GGA-PBEsol predicts that Ni₃Sn₄ [C2/m, No. 12] (under uniaxial strain of -1.5% in the [001] direction) has a lattice parameter a of 12.16 Å, a unit-cell parameter b of 4.056 Å, a c-axis lattice parameter of 5.110 Å, a crystal density of 8.883 g/cm³, a mean nearest-neighbour (NN) spacing of 2.559 Å and a shortest bond length from Ni to its first coordination sphere of 2.512 Å. As measured, Ni3Sn4 (C2/m) has a = 12.214, b = 4.06, c = 5.219 Å (diffraction, on the paper's own axes). As measured, unstrained Ni3Sn4 (C2/m) has a density of 8.65 g/cm³ (298 K).